## Fe1 Li2 Na1 O3 (P4₂/mnm)
DFT (r2SCAN) results
magnetic moment: 0.00 μB/atom

## Bi1 Eu3 Sb5 (P2₁/m)
PBE+U results
magnetic moment: 2.33 μB/atom

## ordered Mo₀.₅W₀.₅Ru₂Co (P-6m2), (0001)-plane biaxial strain: +2%, cell clamped out of plane
DFT (PBE) results
magnetic moment: 0.41 μB/atom

## Gd1 In1 N2 (R-3m)
DFT (PBE) results
magnetic moment: 1.75 μB/atom

## As1 Br1 Cu1 Mn1 (P3m1), external pressure of 4 GPa
PW91 results
magnetic moment: 0.93 μB/atom

## O3 Ru1 Sr1 (Imma), +3% biaxial strain parallel to (001)
DFT (PBE) results
magnetic moment: 0.37 μB/atom
observed: unstrained O3 Ru1 Sr1 (orthorhombic distorted perovskite (GdFeO3 type), Pnma): saturation moment per atom 0.28 μB (high-field magnetization)

## O24 Sn11 V1 (Pmm2)
DFT (r2SCAN) results
magnetic moment: 0.01 μB/atom

## ZnTiSn (P63/mmc)
DFT (PBEsol) results
magnetic moment: 0.27 μB/atom

## Co3 Fe1 Ni3 Pd1 (P-4m2), +1.2% strain applied along the [001] axis
PW91 results
magnetic moment: 1.21 μB/atom

## Co6 Fe1 Pt1 (P4/mmm)
DFT (PBEsol) results
magnetic moment: 1.60 μB/atom

## CrF2 (P21/c), -1.2% biaxial strain in the (100) plane
r2SCAN0 results
magnetic moment: 1.33 μB/atom

## double perovskite Ba₂MgOsO₆, external pressure of 3 GPa
HSEsol results
magnetic moment: 0.20 μB/atom